Computed values

## Ag3BiGa2Se6 (space group I-4)
r2SCAN results
volume per atom: 27.1 Å³/atom

## tetragonal Au₇LuCa₂P₃ (space group I4̄m2, #119)
PBEsol results
D(E) averaged from about 0.4 eV below to about 0.4 eV above EF: 0.368 states/eV per atom

## rhombohedral Al₄CuCo₂ (space group R3̄m, #166)
MACE-MPA-0 (machine-learned potential) results
volume per atom: 13.1 Å³/atom

## orthorhombic silicon disulfide (space group Ibam, #72), -1% axial strain in the [001] direction
HSE06+D3 results
volume per atom: 25.9 Å³/atom
lab value: unstrained SiS2 (Ibam): volume 24.65 Å³/atom (diffraction)

## hexagonal Ni₃Co (space group P6̄m2, #187), +1.5% biaxial strain parallel to (0001), zero out-of-plane strain
LDA results
remark: doubtful: the average over energy may be far from the value at the Fermi level itself, and can even change the other way
D(E) averaged from about 0.2 eV below to about 0.2 eV above EF: 1.409 states/eV per atom

## trigonal Ba₂SrAs₂ (space group P3̄m1, #164)
r2SCAN results
ΔHf: -1.29 eV atom⁻¹

## orthorhombic ZnCu₂Ca₂ (space group Immm, #71)
MACE-MPA-0 (machine-learned potential) results
volume per atom: 21.1 Å³/atom

## trigonal SnGeS₃ (space group P3̄1m, #162)
LDA results
D(E) averaged from about 0.2 eV below to about 0.2 eV above EF: 0.464 states/eV per atom

## tetragonal Pd₈Te (space group I4/mmm, #139)
LDA results
calculated bandgap: 0.00 eV

## hexagonal WTaN₂ (space group P6̄m2, #187), (0001) plane strained biaxially by -2.4%
PET-OMat-S (machine-learned potential) results
remark: without LO-TO splitting
highest-frequency Γ mode without LO–TO splitting: 450 cm^-1

## tetragonal Bi₃S₃O₂ (space group I4/mmm, #139), at 4 GPa
HSE06+D3 results
volume per atom: 19.4 Å³/atom
lab value: Bi3S3O2 (I4/mmm) at ambient pressure: volume 20.31 Å³/atom (diffraction)

## monoclinic FeCaSrN₂ (space group C2/m, #12), -1.5% axial strain in the [100] direction
PBEsol results
calculated minimum vertical band gap: 0.581 eV

## rhombohedral SnCu₄ (space group R3̄m, #166)
HSE06 results
ΔHf: 0.25 eV atom⁻¹

## monoclinic C₇H₈S (space group P2₁, #4)
r2SCAN+D4 results
calculated bandgap: 3.79 eV

## orthorhombic AuCoFeV (space group Pmmm, #47)
PET-OMat-S (machine-learned potential) results
Voigt–Reuss–Hill shear modulus: 100.5 GPa
Hill-averaged Young's modulus: 243.5 GPa
polycrystalline Poisson's ratio ν (Hill average): 0.212
vL (polycrystal): 4.896 km/s
vt (polycrystal): 2.959 km/s
elastic-constant Debye temperature TD: 412.9 K

## 15R-zinc sulfide, under uniaxial strain of +1.5% in the [0001] direction, other dimensions fixed
vdW-DF-C09 results
directional harmonic mean hole mass ⟨1/mh*⟩⁻¹: 0.426 m₀
lab value: unstrained ZnS (phase not stated): hole mass 0.57 m_e (average weighted mass)